Simulation summary

With HSE06, we obtain for MgSe$_4$Zn$_3$ [P3m1] (+1.5% isotropic strain within the (0001) plane) a calculated band gap of 2.36 eV.
Calculations on Bi$_2$Pb$_4$S$_5$Te$_2$ [R-3m] with HSE06 yield a calculated band gap of 0.88 eV.
As measured, unstrained NbRh (B19, Pmma) has a band gap of 0 eV (a metal, no gap). With PBEsol, we obtain for NbRh [Pmma] (uniaxial ε_[010] = +2%, ε$_⊥$ = 0) a calculated band gap of 0.00 eV.
Measurements on unstrained ZnIn2Se4 (I-4) find a band gap of 1.82 eV. With PBEsol, we obtain for defect chalcopyrite zinc indium selenide (+2% isotropic strain within the (001) plane) a calculated band gap of 0.94 eV.